According to DFT-r2SCAN, Dy-doped polar orthorhombic HfO2 (Pca2₁) with Dy on 6.25% of cation sites and charge-compensating vacancies on 1.56% of O sites (zero pressure, one Hf30Dy2O63 SQS) (remark: not checked against measurements) has an a of 5.264 angstrom, a lattice parameter b of 5.047 angstrom and a lattice constant c of 5.089 angstrom. According to DFT-r2SCAN, PbTa3S6 (#193) has a lattice constant a of 5.804 angstrom and a lattice parameter c of 14.953 angstrom. In the lab, PbTa3S6 (P63/mcm) shows c = 14.84 Å (single crystal, single-crystal XRD of). At the DFT-HSE06 level, wz-Al0.75Sc0.25N with Si and compensating vacancies on 6.25% and 2.08% of the cation lattice sites, respectively (zero pressure, one Al32Sc12Si3N48 SQS) (remark: not checked against measurements) shows an a of 3.214 angstrom and a lattice constant c of 4.992 angstrom. At the r2SCAN+rVV10 level, Al0.75Sc0.25N, layered hexagonal, buckling suppressed by constraint, Ga dopant on 25% of cation sites (zero pressure, one Al24Sc12Ga12N48 SQS) shows an a of 3.402 angstrom and a lattice constant c of 4.351 angstrom. At the DFT-PBEsol level, halite-type AlN with boron replacing 4.17% of the host cations (zero pressure, one Al46B2N48 SQS) (remark: not checked against measurements) shows an a of 4.048 angstrom. According to DFT-r2SCAN, boron-doped wurtzite AlN, 8.33% of cation sites, column-ordered along the c direction (Al44B4N48 supercell, zero stress) (remark: not checked against measurements) has an a of 3.066 angstrom and a lattice constant c of 4.904 angstrom. At the r2SCAN+rVV10 level, sphalerite-structure AlN:(Mg,Ti) with 12.5 at.% Mg and 12.5 at.% Ti relative to all cations (zero pressure, one Al36Mg6Ti6N48 SQS) (remark: not checked against measurements) shows an a of 4.432 angstrom. According to DFT-r2SCAN, LaMg4Cu (#189) has a lattice constant a of 10.300 angstrom and a lattice parameter c of 4.556 angstrom. According to DFT-PBEsol, the 8-formula-unit BaTiO3 perovskite supercell with 4 Ca substituted for Ba (1 SQS, SG Pmm2, stress = 0, pseudocubic a ≤ b ≤ c) (remark: not checked against measurements) has a lattice constant a of 3.853 angstrom, a b of 3.870 angstrom, a lattice parameter c of 4.071 angstrom and a unit-cell volume per formula unit (V/Z) of 60.71 Å^3. At the r2SCAN+rVV10 level, rock salt GaN with Y on 8.33% of the cation sites (stress-free, one quasi-random Ga44Y4N48 cell) (remark: not checked against measurements) shows an a of 4.282 angstrom. At the DFT-PBEsol level, zinc blende GaN with Sr on 12.5% of the cation sites and Ti on 12.5% of the cation sites (stress-free, one quasi-random Ga36Sr6Ti6N48 cell) (remark: not checked against measurements) shows an a of 4.629 angstrom. At the DFT-r2SCAN level, Pt5Al3 (#55) (unit cell chosen so that c < a < b) shows a lattice constant a of 5.425 angstrom, a b of 10.793 angstrom and a lattice parameter c of 3.972 angstrom. Experiment gives it a = 5.417, b = 10.704, c = 3.956 Å (Ge3Rh5 type, powder XRD with LaB6 standard, on the paper's own axes). According to DFT-PBEsol, an anatase TiO2 supercell of 12 formula units with 2 Ti replaced by Gd and 1 O vacancy (energetically preferred among sampled configurations, mechanically free, P1 structure, axes a ≤ b of the anatase parent cell) (remark: not checked against measurements; the anatase cell is partly reconstructed) has a lattice constant a of 3.607 angstrom, a b of 3.627 angstrom, a lattice parameter c of 10.736 angstrom, a unit-cell volume per formula unit (V/Z) of 34.14 Å^3 and a max. cell-angle deviation from 90° of 12.8 degrees. According to DFT (LDA), zinc blende Al0.83Sc0.17N doped with 2.08% Gd on the cation sites (zero pressure, one Al39Sc8GdN48 SQS) (remark: not checked against measurements) has an a of 4.438 angstrom. According to DFT-PBEsol, rock salt Al0.75Sc0.25N with Zr on 18.8% of the cation sites and compensating vacancies on 6.25% of the cation sites (stress-free, one quasi-random Al24Sc12Zr9N48 cell) (remark: not checked against measurements) has an a of 4.301 angstrom. According to r2SCAN+rVV10, wurtzite Al0.67Sc0.33N with Hf on 2.08% of the cation sites and C on 2.08% of the anion sites (stress-free, one quasi-random Al31Sc16HfCN47 cell) (remark: not checked against measurements) has an a of 3.284 angstrom and a lattice constant c of 4.969 angstrom. According to r2SCAN+rVV10, (Mg, Zr)-codoped w-AlN with Mg on 4.17% and Zr on 4.17% of cation sites (zero pressure, one Al44Mg2Zr2N48 SQS) (remark: not checked against measurements) has an a of 3.138 angstrom and a lattice constant c of 4.992 angstrom. According to DFT (LDA), polar orthorhombic (Pca21) Hf0.5Zr0.5O2 with Y on 12.5% of the cation sites and Nb on 12.5% of the cation sites (zero pressure, one Hf12Zr12Y4Nb4O64 SQS) (remark: not checked against measurements) has an a of 5.208 angstrom, a lattice parameter b of 5.014 angstrom and a lattice constant c of 5.035 angstrom. According to DFT-r2SCAN, Al0.75Sc0.25N, layered hexagonal, buckling suppressed by constraint, Ga dopant on 16.7% of cation sites (zero pressure, one Al28Sc12Ga8N48 SQS) has an a of 3.403 angstrom and a lattice constant c of 4.325 angstrom. At the DFT-r2SCAN level, Sm-type metallic lithium shows a lattice constant a of 3.098 angstrom and a lattice parameter c of 22.7677 angstrom. When it is measured, a = 3.101, c = 22.765 Å (9-layer polytype, polycrystal, 20 K, neutron powder diffraction by Berliner et al.). At the DFT-r2SCAN level, LiB (lithium monoboride) (#194) (remark: the lattice has imaginary phonons at 295 K in one or more functionals) shows a lattice constant a of 4.0231 angstrom and a lattice parameter c of 3.0998 angstrom. At the DFT-PBEsol level, hexagonal GaN (layered, basal planes fixed flat) with site occupancies of 4.17% Be (cation) and 4.17% O (anion) (zero pressure, one Ga46Be2N46O2 SQS) (remark: not checked against measurements) shows an a of 3.284 angstrom and a lattice constant c of 4.755 angstrom. At the DFT (LDA) level, Er-doped polar orthorhombic HfO2 (Pca2₁) with Er on 6.25% of cation sites and charge-compensating vacancies on 1.56% of O sites ((111) film, equibiaxial strain -2%, one SQS realization, cell contents Hf30Er2O63) (remark: not checked against measurements) shows an a of 5.144 angstrom, a lattice parameter b of 4.957 angstrom and a lattice constant c of 5.003 angstrom. At the DFT-r2SCAN level, Ga-doped wurtzite AlN with Ga on 8.33% of cation sites (zero pressure, one Al44Ga4N48 SQS) shows an a of 3.113 angstrom and a lattice constant c of 4.999 angstrom. At the DFT (LDA) level, GaN:Be (layered hexagonal, planarity enforced, Be = 6.25% of cations, compensating V_N = 2.08% of N sites) (zero pressure, one Ga45Be3N47 SQS) (remark: not checked against measurements) shows an a of 3.263 angstrom and a lattice constant c of 4.639 angstrom. According to DFT (LDA), anatase (TiO2)_8 containing 2 substitutional Zr at Ti positions (SG P-1, 1 SQS cell, unstressed, ideal-anatase axes a ≤ b) (remark: not checked against measurements) has a lattice constant a of 3.792 angstrom, a b of 3.796 angstrom, a lattice parameter c of 9.800 angstrom, a unit-cell volume per formula unit (V/Z) of 35.27 Å^3 and a max. cell-angle deviation from 90° of 0.4 degrees. According to DFT-r2SCAN, Lu3Ni7B2 (#194) has a lattice constant a of 4.973 angstrom and a lattice parameter c of 14.083 angstrom. Measurements on it find a = 5.015, c = 14.18 Å (298 K). According to DFT-PBEsol, Ruddlesden-Popper Sr2TiO4 with 2 Sr replaced by La and 2 Ti replaced by Sc per 4 formula units (lowest arrangement found, stress-free, space group Pc, the ideal Ruddlesden-Popper cell's axes a ≤ b) (remark: not checked against measurements) has a lattice constant a of 3.967 angstrom, a b of 3.967 angstrom, a lattice parameter c of 12.421 angstrom, a unit-cell volume per formula unit (V/Z) of 97.74 Å^3, an average M–X–M angle between connected octahedra of 170.8 degrees and a max. cell-angle deviation from 90° of 0.4 degrees. According to DFT-PBEsol, Zn0.67Mg0.33O, layered hexagonal, buckling suppressed by constraint, Sr dopant on 8.33% of cation sites (zero pressure, one Zn28Mg16Sr4O48 SQS) (remark: not checked against measurements) has an a of 3.508 angstrom and a lattice constant c of 4.444 angstrom. At the r2SCAN+rVV10 level, Ruddlesden-Popper Sr3Ti2O7 in which potassium occupies 1 of the Sr sites and tantalum occupies 1 of the Ti sites in each 2-formula-unit cell (lowest arrangement found, stress-free, space group Amm2, the ideal Ruddlesden-Popper cell's axes a ≤ b) (remark: not checked against measurements) shows a lattice constant a of 3.915 angstrom, a b of 3.915 angstrom, a lattice parameter c of 20.513 angstrom, a unit-cell volume per formula unit (V/Z) of 157.24 Å^3 and an average M–X–M angle between connected octahedra of 176.4 degrees. According to DFT-PBEsol, perovskite CaHfO3 ((111) film at -2% biaxial strain, space group P21/c, pseudocubic axes a ≤ b ≤ c) (remark: not checked against measurements) has a lattice constant a of 3.920 angstrom, a b of 3.966 angstrom, a lattice parameter c of 3.966 angstrom, a unit-cell volume per formula unit (V/Z) of 61.59 Å^3, an average M–X–M angle between connected octahedra of 145.1 degrees and a max. cell-angle deviation from 90° of 2.1 degrees. According to r2SCAN+rVV10, Yb-doped polar orthorhombic ZrO2 (Pca2₁) with Yb on 12.5% of cation sites and charge-compensating vacancies on 3.12% of O sites (zero pressure, one Zr28Yb4O62 SQS) (remark: not checked against measurements) has an a of 5.255 angstrom, a lattice parameter b of 5.102 angstrom and a lattice constant c of 5.126 angstrom.